DFT results

Ta3Nb3Te2 (R32), 1 + 1 superlattice by HSE06 => calculated VBM–CBM gap 0.00 eV
epsilon1-tricopper germanide by r2SCAN => unit cell dimension a 4.176 Å, lattice constant b 5.246 Å, lattice constant c 4.522 Å, density 8.827 g cm⁻³, ⟨dNN⟩ 2.569 Å, mean Ge–neighbor distance (12 nearest neighbors) 2.597 Å [experimental value: a = 4.2 Å (on the paper's own axes)]
Pd3CuAgSb (Pmmm, no. 47), 1 + 1 superlattice by PBEsol => ΘD (elastic) 285.0 K
AlVO4 (aluminium orthovanadate) (Fd-3m, no. 227) by HSE06 => mean atomic volume 10.9 Å³/atom